First-principles data

Calculations on the neutral Vac_O defect (5-fold site) in PtHfSr₂O₆ (#12) (cell size N_atoms = 30) with r2SCAN+D3(BJ)-ATM yield a calculated maximum gap around the Fermi energy of 2.076 eV and a calculated energy of the lowest unoccupied state relative to the highest occupied state of 2.076 eV.
Calculations on VLaO₄ (#14) with HISS yield a calculated maximum gap around the Fermi energy of 6.002 eV and a calculated energy of the lowest unoccupied state relative to the highest occupied state of 6.002 eV. Experimentally, it has a band gap of 3.5 eV (monoclinic monazite, powder).
With DD-RSH-CAM, we obtain for Li substituting for Na (site 1 of 2) in Na2ZnO2 (P21/c) (1 in 16) a calculated maximum gap around the Fermi energy of 5.017 eV and a calculated energy of the lowest unoccupied state relative to the highest occupied state of 5.017 eV.
Calculations on P substituting for N (next to 2 In, 2 Sc and 2 Y) in Y2Sc3In3N8 (P-4m2) (1 in 16) with HSEsol yield a calculated maximum gap around the Fermi energy of 0.750 eV and a calculated energy of the lowest unoccupied state relative to the highest occupied state of 0.750 eV.